When the (100) face of tetragonal BaFe2PAs (No. 107) (3.8 Å thin film) is calculated with DFT-LDA, the magnetic moment is 0.8 Bohr magnetons per atom. We ran HSE06@PBE on the (001) face of high-temperature clinoenstatite (MgSiO3) (No. 15) (4.9 Å thin film) and found that its calculated smallest valence-to-conduction band gap at the same k-point is 5.131 eV. Measurements on bulk MgSiO3 (enstatite, Pbca) find a band gap of 8.8 eV (300 K, normal-incidence specular reflectance). We ran MACE-MPA-0 (machine-learned potential) on trigonal CrMo3C2N2 (No. 164) and found that its isotropic shear modulus μ (Hill approximation) is 161.3 GPa, its Young's modulus E in the Hill approximation is 424.9 GPa, its elastic stiffness constant C11 is 598.4 GPa, its elastic stiffness constant C12 is 248.8 GPa, its elastic stiffness constant C13 is 270.6 GPa and its elastic stiffness constant C33 is 716.1 GPa. When rhombohedral ordered InP0.5Sb0.5 (No. 166) is calculated with MACE-MPA-0 (machine-learned potential), the lowest zone-center optical phonon frequency (negative if imaginary) is 56.91 cm^-1. When cubic CsRbNaScF6 (No. 216) is calculated with DFT (PBEsol), the bulk modulus B0 is 40 GPa. When the (10-10) surface of Mo3CP2 (R32) (6.2 Å film) is calculated with DFT (PBEsol), the workfunction is 4.4 eV. We ran DFT (PBE) on the (001) face of rocksalt LaSb (No. 225) (13.1 Å thin film) (remark: doubtful) and found that its near-Fermi-level density of states (DOS, window half-width ≈ 0.2 eV) is 0.104 states/eV per atom. We ran MACE-MPA-0 (machine-learned potential) on the (11-20) face of rhombohedral ordered Hg0.6Zn0.4Se0.2Te0.8 (No. 160) (6.6 Å thin film) and found that its E_surf is 0.1 J/m². When a H_i (q = 0) center in rutile HfO2 (No. 136) (oxygen-rich, 24 atoms/cell) is calculated with DFT (PBEsol), the energy of formation is 2.3 eV. When Ta substituting for W in WGe2 (I4/mmm) (11.1% Ta) is calculated with DFT (PBE), the near-Fermi-level density of states (DOS, window half-width ≈ 0.4 eV) is 0.306 states/eV per atom. We ran SevenNet-0 (machine-learned potential) on a Bi_Se center (next to 3 Ti) in trigonal ordered Hf0.5Ti0.5Se2 (No. 164) (substitution level 1/16) (remark: doubtful: it includes the strain energy of another functional's geometry) and found that its energy of substitution is 1.6 eV. We ran SCAN on a v_Te (q = 0) center (3-fold site) in triclinic ordered Sb2Se1.5Te1.5 (No. 2) (30-atom cell, chemical potentials of the pure elements) (remark: doubtful: it includes the strain energy of another functional's geometry) and found that its energy of formation is 1.4 eV. When tetragonal BaTi2As2O (No. 123) is calculated with DFT (PBEsol), the near-Fermi-level density of states (DOS, window half-width ≈ 0.4 eV) is 0.594 states/eV per atom. We ran DFT (PBEsol) on the (110) face of tetragonal Ta2V (No. 139) (11.2 Å thin film) and found that its calculated VBM–CBM gap is 0.0 eV. When the (100) face of α-CdSO4 (13.2 Å thin film) is calculated with DFT (PBE), the E_surf is 0.3 J/m². When Co (Fm-3m) is calculated with DFT (PBEsol), the near-Fermi-level density of states (DOS, window half-width ≈ 0.2 eV) is 1.123 states/eV per atom, the avg. Fermi velocity vF is 3.851 10⁵ m/s, the spin polarisation of the electronic states near the Fermi level is -73.16 % and the largest atomic spin magnetic moment is 1.691 Bohr magnetons. In experiments on Co (cubic close-packed (fcc), nanocrystalline, Fm-3m), the ordered moment is 1.8 μB (film, 21.6 nm, for Co, 300 K, SQUID magnetometry).